First-principles data

SrSnTe2 (space group Fd-3m), strontium-site sodium
functional: the study of a defect (r2SCAN, against HSE06's band edges, with one trapped carrier's self-interaction removed)
ΔEf of the defect at midgap under optimal growth conditions for its formation: -0.46 eV

LaCu3As2 (space group P-3m1)
functional: DFT (r2SCAN)
formation energy from the elements: -0.6 eV per atom

MgPt2Zn (space group I4/mmm), (213) surface plane
functional: DFT (r2SCAN)
surface formation energy: 1.6 J/m²

Ag5Hg2In5(SO4)12 (space group P2/m), (001) surface plane
functional: DFT (r2SCAN)
surface formation energy: 0.4 J/m²

BiAsO4 (space group C2/c)
functional: r2SCAN+rVV10
mean atomic volume: 11 Å3/atom
measured: BiAsO4 (P21/c): volume 13.35 Å³/atom (diffraction)

Sc5N4 (space group R-3m), (10-14) surface plane
functional: DFT (r2SCAN)
WF: 2.9 eV

NaLiBi2Se4 (space group P2/m)
functional: r2SCAN+rVV10
density: 6.29 g/cm^3
ΔE vs. competing phases: 8 meV atom⁻¹
energy of cohesion: 3.17 eV per atom

rhodium ditelluride (space group Pa-3)
functional: r2SCAN+rVV10
formation energy from the elements: -0.5 eV per atom

Na8Mg9Al6SiP16 (space group P1)
functional: DD-r2SCANH
calculated band gap: 2.9 eV

La2Sc2O5 (space group Imma)
functional: DFT (r2SCAN)
net spin moment: 0.0 μB per atom

Li2PtSi3 (space group P63/mmc)
functional: DFT (r2SCAN)
formation energy from the elements: -0.5 eV per atom

PtIn16Sn15O56 (space group R-3m)
functional: DFT (r2SCAN)
formation energy from the elements: -1.7 eV per atom

KPt2Zn4 (space group P4/mmm)
functional: DFT (r2SCAN)
formation energy from the elements: -0.2 eV per atom

Ca4Pt3TiO12 (space group R-3)
functional: DFT (r2SCAN)
mean atomic volume: 13 Å3/atom

YGaTe (space group P4/nmm)
functional: r2SCAN+rVV10
net spin moment: 0.0 μB per atom

TaAgAl (space group P2/m), (001) surface
functional: DFT (r2SCAN)
WF: 4.3 eV

Ta8Mo4AsSe23 (space group P1)
functional: r2SCAN+rVV10
density: 7.97 g/cm^3
ΔE vs. competing phases: 27 meV atom⁻¹
energy of cohesion: 5.17 eV per atom
density of states at the Fermi level: 0.24 per eV per atom

TaW2Mo (space group P1)
functional: DFT (r2SCAN)
net spin moment: 0.0 μB per atom

LiScHf2S6 (space group P-31m)
functional: DFT (r2SCAN)
B0: 36 GPa

Al23O7 (space group P3m1)
functional: DFT (PBEsol)
G-modulus: 54 GPa
elastic modulus (E): 139 GPa

Li2PtAl2 (space group R-3m), (0001) surface plane
functional: DFT (PBEsol)
WF: 2.7 eV

titanium diantimonide (space group Pnma)
functional: r2SCAN+rVV10
net spin moment: 0.0 μB per atom

TlIn2AlS4 (space group C2/c)
functional: DFT (r2SCAN)
B0: 24 GPa

barium hexafluorogermanate (space group R-3)
functional: r2SCAN+rVV10
formation energy from the elements: -3.4 eV per atom